Simulation summary

monoclinic PdFe (C2/m), at the lattice parameters of NiFe by DFT-PBEsol => theoretical VBM–CBM gap 0.00 eV
rhombohedral CsBrF6 (R-3), [0001] axis strained uniaxially by -1.5% by DFT-PBEsol => mean transverse normal strain 0.410 %
Ca4PBiO (I4mm) by DFT-PBE => elastic tensor component C13 22.84 GPa, elastic tensor component C33 87.67 GPa, elastic tensor component C44 30.83 GPa
rhombohedral SnSi6C7 (R3m), under +4.5% shear between [0001] and [1-100] by DFT-PBE => theoretical smallest direct gap 2.229 eV
orthorhombic Ti3VO8 (Cmmm), -1.2% (001) biaxial strain by MACE-MPA-0 (machine-learned potential) => energy difference ΔE with respect to the unstrained lattice 2.678 meV/atom, ⟨σ∥⟩ (tension positive) -3.432 GPa
tetragonal PbTi2SnS6 (P4/mmm) by DFT-PBE => formation enthalpy -0.76 eV per atom
trigonal Cr2Te3 (P-31c) by DFT-PBEsol => unit cell dimension a 6.762 angstrom, unit-cell edge length c 11.95 angstrom, ρ 6.833 g/cm^3, mean nearest-neighbour (NN) spacing 2.683 angstrom, d_min(Te–first shell) 2.678 angstrom, maximum first-shell Te–neighbour separation r_max 2.745 angstrom [measured: a = 6.791, c = 12.069 Å (trigonal Cr2S3 type, second of three samples), density 7 g/cm³]
cubic Hf3TiN4 (Pm-3m), [111] axis strained uniaxially by +1.5% by DFT-PBE => theoretical VBM–CBM gap 0.00 eV
monoclinic Re2N3F3 (C2) by DFT-PBEsol => cell volume per atom 12.6 Å^3/atom
MoN (P63/mmc) by PET-OMat-S (machine-learned potential) => cell volume per atom 10.1 Å^3/atom [measured: MoN (P63mc): volume 10.01 Å³/atom (diffraction)]
rhombohedral Na2BiSbO6 (R3), -0.5% (0001) biaxial strain by PET-OMat-S (machine-learned potential) => cell volume per atom 14.3 Å^3/atom
rhombohedral In2Ga2P3F3 (R3) by PET-MAD-S 1.6 (machine-learned potential) => lowest optical-branch frequency at the BZ center (negative for an imaginary mode) 31.33 1/cm
tetragonal TaSbO5 (I4mm), external pressure of 20 GPa by HSE06@PBE => theoretical VBM–CBM gap 2.89 eV
Ge5SiN8 (I-4) by DFT-PBE (remark: doubtful: it includes the strain energy of another functional's geometry) => formation enthalpy -0.08 eV per atom
Cr3Si-type Nb3Rh by PET-OMat-S (machine-learned potential) => cell volume per atom 17.3 Å^3/atom [measured: volume 16.73 Å³/atom (diffraction)]
rhombohedral Cd5SSe2Te2 (R3m), [0001] axis strained uniaxially by +0.5% by DFT-PBE => mean transverse normal strain -0.146 %
β-Lu2Si2O7, +1% (001) biaxial strain by DFT-PBE => cell volume per atom 12.8 Å^3/atom [measured: unstrained Lu2Si2O7 (C2/m): volume 12.51 Å³/atom (293 K, diffraction)]
orthorhombic TlGaSeTe (Fmmm) by DFT-PBE => directional harmonic mean hole mass ⟨1/mh*⟩⁻¹ 0.508 m_0
tetragonal SiS2 (I-42d) by PBE+D3(BJ) => theoretical VBM–CBM gap 2.89 eV
Al3As2Sb (I-4m2), +2% biaxial strain in the (001) plane by DFT (LDA) => cell volume per atom 24.7 Å^3/atom
tetragonal PdAgAl4 (P4/mmm) by PET-OMat-S (machine-learned potential) => isotropic shear modulus μ (Hill approximation) 37.40 GPa, polycrystalline Young's modulus (Hill) 98.45 GPa, elastic tensor component C11 162.1 GPa, elastic tensor component C12 26.33 GPa, elastic tensor component C13 78.61 GPa, elastic tensor component C33 112.4 GPa
cubic InAgO (F-43m), at the lattice parameters of NaAgO by DFT-PBE (remark: without LO-TO splitting) => highest Γ-point phonon frequency 194 1/cm
orthorhombic MnCdB4H16 (Cmm2), at the lattice parameters of MgCdB4H16 by DFT-HSE06 => theoretical VBM–CBM gap 4.48 eV
hexagonal HfTiAl3C4 (P-6m2) by DFT-PBEsol => formation enthalpy -0.48 eV per atom